3C-SiC (F-43m) was studied in HSE06@PBE, where its calculated E$_{g}$ equals 2.3 eV. As measured, it has a band gap of 2.2 eV (3C, bulk).
Within PBEsol, a sheet of In6Se3Te2S (remark: doubtful) is found to have an ionization energy of 5.7 eV.
Al$_{5}$InN$_{6}$(010) (C2/m) (13.3 Å film) was studied in r2SCAN, where its calculated direct band gap equals 0.697 eV.
Within PBE, ordered HgS$_{0.6}$Te$_{0.4}$(11$\bar{2}$0) (R3m) (4.4 Å film) is found to have a calculated direct band gap of 1.346 eV.
Within Stillinger-Weber (force field), Cd$_{3}$SeTe$_{2}$(010) (Imm2) (20.6 Å film) is found to have a surface energy γ of 0.6 J/m2.
Within r2SCAN, Co (Fm$\bar{3}$m) is found to have an electronic DOS in a window of about ±0.4 eV centered on the Fermi energy of 0.741 states/eV per atom, a spin polarization near E$_{F}$ of -66.30 % and a maximum local spin moment of 1.874 μB. In experiments on Co (cubic close-packed (fcc), nanocrystalline, Fm-3m), the ordered moment is 1.8 μB (film, 21.6 nm, for Co, 300 K, SQUID magnetometry).
Within PBE+D3(BJ), a neutral Se-on-S antisite (site 5 of 7) in W4S7Se (Pm) (24-atom cell, from the pure elements) is found to have a defect formation energy of 0.6 eV.
Within LDA, a (110) surface slab of InAs (about 9 Å thick, with Sb for the outermost As) is found to have an ionization energy of 4.7 eV.
Within PBE, the (100) surface of NbNiAl2 (I-4m2) (3.8 Å film) (remark: doubtful) is found to have an electronic DOS in a window of about ±0.2 eV centered on the Fermi energy of 0.641 states/eV per atom.
Ga$_{2}$BAsSb$_{2}$(100) (Imm2) (5.9 Å film) was studied in PBEsol, where its avg. NN distance r$_{NN}$ equals 2.280 Å, its height difference between the highest and lowest nuclei in the film equals 4.621 Å and its minimum distance between any two atoms equals 2.043 Å.
Neutral Va$_{N}$ (site 2 of 2) in Ti$_{5}$CN$_{4}$ (R$\bar{3}$m) (40-atom cell) was studied in PBE, where its electronic DOS in a window of about ±0.4 eV centered on the Fermi energy equals 0.393 states/eV per atom.
Within PBEsol, Sr$_{2}$GaSbO$_{6}$(100) (I4/m) (11.0 Å film) is found to have a conduction band minimum below the vacuum level of 5.0 eV.
Within HSE06@PBE, a two-dimensional crystal of Bi$_{2}$Te$_{3}$ (R$\bar{3}$m) (3 layers) is found to have a calculated direct band gap of 0.723 eV. Measurements on bulk Bi2Te3 (R-3m) find a smallest direct gap of 0.18 eV.
Within PBE+D3(BJ), neutral O$_{i}$ in ordered W$_{0.75}$Mo$_{0.25}$S$_{0.5}$Se$_{1.5}$ (P3m1) (36-atom cell) is found to have a largest displacement magnitude among host-lattice atoms of 1.564 Å.
B$_{2}$Te$_{5}$(100) (I4/m) (11.5 Å film) was studied in r2SCAN, where its ionization energy equals 5.3 eV.
Sb$_{Te}$ (4-fold site) in a sheet of LaTe$_{3}$ (1 in 24) was studied in r2SCAN (remark: doubtful: a label or description may not fit the structure that was computed), where its energy of substitution equals 0.1 eV.